Computed values

PET-MAD-S 1.6+D3(BJ) (machine-learned potential) run on fluorite-type SrCl₂ finished: mean lattice thermal conductivity at 300 K = 3.029 W/(m K), mean lattice thermal conductivity at 300 K with a single isotope of each element = 3.052 W/(m K) [experimental value: thermal conductivity = 2.3 W/(m K) (300 K)]